* rubidium graphite (No. 191): LDA heat of formation 0.0 eV per atom; vs expt.: RbC8 (Fddd): formation enthalpy = -11.6 kcal/mol (298 K)
* Ba4HfSnPb2O12 (No. 139): PBEsol heat of formation -2.3 eV per atom
* LaZn5 (No. 191): r2SCAN (remark: doubtful: it includes the strain energy of another functional's geometry) heat of formation -0.3 eV per atom; vs expt.: formation enthalpy = -188.4 kJ/mol, or -0.3254 eV/atom (powder, 298 K, solution calorimetry in liquid tin)
* ZrTi5N6 (No. 12): PBE heat of formation -1.7 eV per atom
* Al3Ge (No. 194): PBE+D3(BJ) heat of formation 0.1 eV per atom
* PdPtS2 (P2/m): SCAN (remark: doubtful: it includes the strain energy of another functional's geometry) heat of formation -0.5 eV per atom
* LiBiO3 (R-3c): r2SCAN (remark: doubtful: it includes the strain energy of another functional's geometry) heat of formation -1.3 eV per atom
* HfSeS, nanosheet: PET-OMAD-S (machine-learned potential) heat of formation -1.4 eV per atom
* CdGeI4 (No. 6), nanosheet, 1-layer slab: vdW-DF-C09 (remark: doubtful: it includes the strain energy of another functional's geometry) heat of formation -0.8 eV per atom
* lithium nitride hydride (No. 88): vdW-DF2 heat of formation -0.7 eV per atom
* In3GaAlSb5 (No. 160): PBEsol heat of formation -0.1 eV per atom
* Sb2SSeTe (No. 11): PBEsol heat of formation -0.2 eV per atom
* MnP-type PdGe (Pnma): r²SCAN+rVV10 (remark: doubtful: it includes the strain energy of another functional's geometry) heat of formation -0.4 eV per atom
* TiPtSTe3 (No. 6), nanosheet, 1-layer slab: r²SCAN+rVV10 (remark: doubtful: it includes the strain energy of another functional's geometry) heat of formation -0.6 eV per atom
* Fe2CoNi2 (No. 44): MACE-MPA-0 (machine-learned potential) heat of formation 0.0 eV per atom
* HfZrS4 (No. 74): PET-MAD-S 1.6 (machine-learned potential) heat of formation -1.8 eV per atom